Calculated properties

Hf2SiC (P63/mmc)
functional: LDA
N(E) within ~0.2 eV of EF: 0.308 states/eV per atom

Ta2W3Mo2 (R-3m)
functional: EAM (force field)
remark: without LO-TO splitting
top zone-centre optical mode: 231 cm^-1

tetragonal Au2CuSbSe4 (I-42m, tetragonal)
functional: r2SCAN
V/N: 25.5 Å^3/atom

10H-ZnS, -1.5% isotropic strain within the (11-20) plane
functional: MACE-MPA-0 (machine-learned potential)
elastic strain energy: 3.486 meV atom⁻¹
⟨σ∥⟩ (tension positive): -1.844 GPa

hexagonal YScCS (P-6m2, hexagonal)
functional: HISS
modulus of rigidity (Hill average): 87.91 GPa
aggregate Young's modulus Y (VRH): 214.3 GPa
elastic stiffness constant C11: 244.4 GPa
elastic stiffness constant C12: 76.57 GPa
elastic stiffness constant C13: 56.51 GPa
elastic stiffness constant C33: 277.1 GPa

monoclinic Zn3AsBr3 (Pm, monoclinic)
functional: PBEsol
remark: doubtful
static εr: 9.0

tetragonal Cd5In2S8 (I-4m2, tetragonal)
functional: PET-OMAD-S (machine-learned potential)
V/N: 25.0 Å^3/atom

trigonal Hf6N2O (P-31m, trigonal), under an applied pressure of 5 GPa
functional: HSE06
remark: without LO-TO splitting
top zone-centre optical mode: 548 cm^-1

tetragonal SrCuGe3 (I4mm, tetragonal)
functional: SOGGA
remark: without LO-TO splitting
top zone-centre optical mode: 229 cm^-1

cubic CsRbSe (F-43m, cubic)
functional: BEEF-vdW
remark: doubtful
directionally averaged hole effective mass (harmonic mean): 2.536 m₀

MnFe2Ru (I4/mmm)
functional: MACE-MPA-0 (machine-learned potential)
modulus of rigidity (Hill average): 100.8 GPa
aggregate Young's modulus Y (VRH): 245.9 GPa
elastic stiffness constant C11: 226.4 GPa
elastic stiffness constant C12: 95.00 GPa
elastic stiffness constant C13: 107.2 GPa
elastic stiffness constant C33: 248.0 GPa

orthorhombic CdMgSeTe (I212121, orthorhombic)
functional: r2SCAN+D3(BJ)-ATM
directionally averaged hole effective mass (harmonic mean): 0.387 m₀

tetragonal Cu2MgSiTe4 (I-42m, tetragonal)
functional: r2SCAN
remark: without LO-TO splitting
top zone-centre optical mode: 353 cm^-1

tetragonal KTlH2Cl4 (I422, tetragonal)
functional: vdW-DF2
directionally averaged hole effective mass (harmonic mean): 0.876 m₀

wurtzite ZnTe (P63mc, hexagonal), +1.5% strain applied along the [11-20] axis
functional: r2SCAN
V/N: 28.8 Å^3/atom
measured: unstrained ZnTe (P63mc): volume = 27.59 Å³/atom (diffraction)

tetragonal BaCa2PBi (P4mm, tetragonal)
functional: vdW-DF3-opt2
remark: doubtful
directionally averaged hole effective mass (harmonic mean): 0.822 m₀